We ran HSE06 hybrid DFT on Pd4YCaSi2P2 (P4mm, #99) (superlattice with 1/1 periodicity) and found that its theoretical electronic band gap is 0.00 eV. We ran HSE06 hybrid DFT on altaite (lead telluride) and found that its theoretical electronic band gap is 1.18 eV. Experimentally, it has a band gap of 0.19 eV (rock salt, 4 K, earlier experiment). When Ni4MoV (Pmmm, #47) (superlattice with 1/1 periodicity) is calculated with DFT-LDA, the theoretical electronic band gap is 0.00 eV. When Y4GePTe2 (Cmmm) is calculated with rVV10, the theoretical electronic band gap is 0.00 eV.